| formula | space group | system | theory | result | expt. |
|---|---|---|---|---|---|
| monoclinic Ag<sub>2</sub>HgSnS<sub>3</sub>Se | Cm | - | DFT (PBEsol) | lattice constant a 8.256 Å; lattice constant b 8.133 Å; lattice constant c 7.177 Å; density 5.961 g/cm³; mean distance to the nearest neighbour 2.482 Å | - |
| monoclinic In<sub>6</sub>N<sub>2</sub>P<sub>3</sub>Sb | Pm | ε<sub>biax</sub> = -0.5% in the (010) plane | DFT (r2SCAN) | lattice constant a 5.658 Å; lattice constant b 4.004 Å; lattice constant c 12.19 Å; density 5.599 g/cm³; mean distance to the nearest neighbour 2.360 Å; shortest distance from Sb to its first shell of neighbours 2.734 Å | - |
| orthorhombic CO<sub>2</sub> | Pbcn | under 4.5 GPa pressure | HSE06+D3 | lattice constant a 4.447 Å; lattice constant b 5.841 Å; lattice constant c 5.432 Å; density 2.072 g/cm³; mean distance to the nearest neighbour 1.160 Å; shortest distance from O to its first shell of neighbours 1.160 Å | CO2 (solid, Pa-3) at ambient pressure: density 1.565 g/cm³ (193 K) |
| monoclinic FeSeO | P2<sub>1</sub>/c | under 5 GPa pressure | hybrid DFT (HSE06) | lattice constant a 5.281 Å; lattice constant b 5.181 Å; lattice constant c 5.296 Å; density 7.116 g/cm³; mean distance to the nearest neighbour 1.900 Å; shortest distance from O to its first shell of neighbours 1.841 Å | - |
| orthorhombic CCl<sub>2</sub>F<sub>3</sub>I | Cmce | -1.2% uniaxial strain parallel to [001] | r²SCAN+D3(BJ) | lattice constant a 6.918 Å; lattice constant b 8.037 Å; lattice constant c 21.08 Å; density 3.024 g/cm³; mean distance to the nearest neighbour 1.783 Å; shortest distance from F to its first shell of neighbours 1.310 Å | - |
| rhombohedral Cd<sub>6</sub>BeS<sub>3</sub>Te<sub>4</sub> | R3m | - | hybrid DFT (HSE06) | lattice constant a 4.330 Å; lattice constant c 75.12 Å; density 5.268 g/cm³; mean distance to the nearest neighbour 2.586 Å; shortest distance from Be to its first shell of neighbours 2.425 Å; longest distance from Be to its first shell of neighbours 2.595 Å | - |
| orthorhombic MoWCo<sub>4</sub>Ni<sub>2</sub> | Cmmm | ε<sub>biax</sub> = +2.4% in the (010) plane | DFT (r2SCAN) | lattice constant a 5.225 Å; lattice constant b 6.797 Å; lattice constant c 5.226 Å; density 11.32 g/cm³; mean distance to the nearest neighbour 2.510 Å; shortest distance from Mo to its first shell of neighbours 2.510 Å | - |
| trigonal InSiTe<sub>3</sub> | P-31m | ε<sub>biax</sub> = +0.5% in the (0001) plane | HSE06+D3 | lattice constant a 7.085 Å; lattice constant c 7.277 Å; density 5.520 g/cm³; mean distance to the nearest neighbour 2.565 Å; shortest distance from Te to its first shell of neighbours 2.505 Å; longest distance from Te to its first shell of neighbours 2.505 Å | - |
| monoclinic Pb<sub>7</sub>STe<sub>6</sub> | C2/m | - | DFT (r2SCAN) | lattice constant a 15.15 Å; lattice constant b 4.568 Å; lattice constant c 13.68 Å; density 7.928 g/cm³; mean distance to the nearest neighbour 3.167 Å; β of the conventional cell 95.90 ° | - |
| weberite-type Gd<sub>3</sub>NbO<sub>7</sub> | C222<sub>1</sub> | under 10 GPa pressure | DFT (PBEsol) | lattice constant a 7.257 Å; lattice constant b 10.37 Å; lattice constant c 7.415 Å; density 8.053 g/cm³; mean distance to the nearest neighbour 2.074 Å; shortest distance from Gd to its first shell of neighbours 2.192 Å | - |
| orthorhombic AgAlO<sub>2</sub> | Pna2<sub>1</sub> | - | hybrid DFT (HSE06) | lattice constant a 5.449 Å; lattice constant b 6.977 Å; lattice constant c 5.406 Å; density 5.392 g/cm³; mean distance to the nearest neighbour 1.910 Å | a = 5.431, b = 6.98, c = 5.375 Å (diffraction, on the paper's own axes) |
| PdCu2Al3 | P4/mmm | - | DFT (r2SCAN) | lattice constant a 3.050 Å; lattice constant c 8.617 Å; density 6.515 g/cm³; mean distance to the nearest neighbour 2.582 Å; shortest distance from Al to its first shell of neighbours 2.563 Å; longest distance from Al to its first shell of neighbours 3.050 Å | - |